First-principles data

Pt5O8 in F-43m, no. 216, same cell size and shape as Ni5O8; r2SCAN+rVV10; calculated VBM–CBM gap 0.00 eV
SnTa2 in I4/mmm, no. 139; DFT (r2SCAN); formation energy from the elements -0.03 eV atom⁻¹
NbS3-I, +3% shear, axes [100] and [010]; HSE06+D3; calculated VBM–CBM gap 1.18 eV [measured: unstrained NbS3 (P-1): band gap 1.0 eV (photoconduction edge)]
NiCo2Ir12 in I4/m, no. 87; PET-OMat-S (machine-learned potential); G_VRH 177.7 GPa; VRH Young's modulus 444.0 GPa; C11 500.4 GPa; C12 186.8 GPa; C13 204.0 GPa; C33 463.9 GPa